Computed values

Experimentally, CaNb2O6 (Pbcn) has a static permittivity of 22.8 (298 K, component 11, at 5-500 kHz). When fersmite (calcium metaniobate) is calculated with r2SCAN+rVV10, the static permittivity is 18.3. As measured, KVO3 (Pbcm) has a volume of 15.87 Å³/atom (diffraction). We ran HSEsol on potassium metavanadate in Pbcm and found that its volume is 15.4 Å³/atom. In experiments on TiSi2 (Fddd), a = 4.8, b = 8.27, c = 8.55 Å (quoted from Rosenkranz and Frommeyer, on the paper's own axes). When C54 TiSi2 in Fddd is calculated with r2SCAN meta-GGA, the lattice constant a is 4.777 Å, the lattice constant b is 8.228 Å and the lattice constant c is 8.523 Å. When HfSi (Pnma) is measured, the volume is 16.97 Å³/atom (diffraction). When FeB-type hafnium monosilicide is calculated with BLYP, the volume is 17.8 Å³/atom. In experiments on Ba3GeS5 (Pnma), the band gap is 3.0 eV (orthorhombic, single crystal). We ran revPBE on Ba₃GeS₅ in Pnma and found that its calculated band gap is 2.13 eV. When barium zinc fluoride in Cmc2₁ is calculated with r2SCAN+D3, the electronic permittivity is 2.42. As measured, K3Cr2P3S12 (P21/c) has a volume of 26.15 Å³/atom (diffraction). When K3Cr2P3S12 in P21/c is calculated with r2SCAN+D3, the volume is 25.6 Å³/atom. When SmBiW₂O₉ in Pnma is calculated with SCAN (remark: 4f levels left out), the calculated band gap is 3.47 eV. Experimentally, TiOBr (Pmmn) has a volume of 18.77 Å³/atom (diffraction). We ran optB88-vdW on titanium oxybromide in Pmmn and found that its volume is 18.1 Å³/atom. We ran r2SCAN meta-GGA on BaY2CuO5 in Pnma and found that its cohesive energy is 6.14 eV per atom. Experiment gives AgGaS2 (I-42d) a formation enthalpy of -302.8 kJ/mol (298 K, EMF). We ran revPBE on chalcopyrite AgGaS2 in I-42d and found that its energy of formation is -0.48 eV/atom. When Ni2MnGa (Fm-3m) is measured, the formation enthalpy is -119 kJ/mol (give or take 0.04, by high-temperature direct reaction calorimetry). We ran vdW-DF-cx on Ni₂MnGa in Fm3̄m and found that its energy of formation is -0.28 eV/atom. When InSe (R3m) is measured, the band gap is 1.25 eV (γ, single crystal, 298 K, PL peak energy, exfoliated multilayer flake about 20 nm thick, photoluminescence). We ran LAK on gamma-indium monoselenide and found that its calculated band gap is 0.75 eV. In the lab, CdSb (Pbca) shows a band gap of 0.45 eV (300 K, quoted from Ermanis and Miller). We ran HSE06 hybrid DFT on cadmium antimonide in Pbca (cell and ions relaxed in r2SCAN+rVV10) and found that its calculated band gap is 0.53 eV. When cesium manganese bromide in P6₃/mmc is calculated with BLYP, the energy of formation is -1.30 eV/atom. As measured, URu2Si2 (I4/mmm) has a volume of 16.37 Å³/atom (diffraction). We ran BEEF-vdW on URu2Si2 in I4/mmm and found that its volume is 16.7 Å³/atom. Experimentally, AgI (F-43m) has a static permittivity of 7 (zinc blende). When silver iodide in F4̄3m is calculated with HSE06+D3, the static permittivity is 5.9. Measurements on Ga2Se3 (Cc) find a = 6.66 Å (diffraction structure determination, on the paper's own axes). When beta-gallium(III) selenide is calculated with r2SCAN+rVV10, the lattice constant a is 6.675 Å, the lattice constant b is 11.698 Å, the lattice constant c is 6.657 Å and the cell angle β is 108.75 degrees. In experiments on K2EuGeSe5 (P21/c), the volume is 29.22 Å³/atom (167 K, diffraction). We ran r2SCAN+D4 on K₂EuGeSe₅ in P2₁/c and found that its volume is 28.7 Å³/atom. In experiments on ZnGa2O4 (Fd-3m), the highest zone-centre phonon is 714 cm⁻¹ (Raman). We ran SCAN on cubic spinel zinc gallate (remark: without LO-TO splitting) and found that its top optical phonon is 709 cm-1. In experiments on HfRu (Pm-3m), a = 3.233 Å (diffraction). When B2 HfRu in Pm3̄m is calculated with r2SCAN meta-GGA, the lattice constant a is 3.229 Å. When europium diselenide in I4/mcm is calculated with HSEsol, the volume is 25.8 Å³/atom. In the lab, Ba (Im-3m) shows a volume of 62.50 Å³/atom (5 K, diffraction). We ran DFT-LDA on barium in Im3̄m and found that its volume is 53.8 Å³/atom. When CsCdAuS₂ in Cmme is calculated with DFT-LDA, the energy of formation is -0.74 eV/atom. We ran r2SCAN0 on Co2Al5 in P63/mmc and found that its net moment is 0.03 μB/atom. When ScOs₂ in P6₃/mmc is calculated with revPBE+D3, the energy of formation is -0.36 eV/atom. In experiments on Pb3Bi2S6 (Cmcm), a = 4.09, b = 13.58, c = 20.51 Å (diffraction, on the paper's own axes). We ran PBE+D3 on lillianite Pb₃Bi₂S₆ and found that its lattice constant a is 4.077 Å, its lattice constant b is 13.399 Å and its lattice constant c is 20.610 Å. Experiment gives ThOTe (P4/nmm) a volume of 21.47 Å³/atom (diffraction). We ran vdW-DF3-opt2 on thorium oxytelluride in P4/nmm and found that its volume is 21.5 Å³/atom. Measurements on Fe2B (I4/mcm) find a = 5.109, c = 4.25 Å (CuAl2 type). We ran revPBE+D3 on tetragonal diiron boride and found that its lattice constant a is 4.997 Å and its lattice constant c is 4.172 Å. Experimentally, CsPb2Br5 (I4/mcm) has a bulk modulus of 11.5 GPa (tetragonal layered, high-pressure diffraction). We ran optB88-vdW on tetragonal CsPb₂Br₅ and found that its bulk modulus is 19 GPa. Experimentally, Rb2O (Fm-3m) has a = 6.74 Å (fluorite, X-ray diffraction). We ran PBE+D3 on antifluorite rubidium oxide and found that its lattice constant a is 6.759 Å. We ran DFT (PBE) on Cs2ZnGe3Te8 in P212121 and found that its energy of formation is -0.42 eV/atom.